DFT results

formula	space group	functional	atomic volume [Å³/atom]	experimental value
CsCrCl3	Cc	r2SCAN+U	28	CsCrCl3 (P63mc): volume 28.38 Å³/atom (diffraction)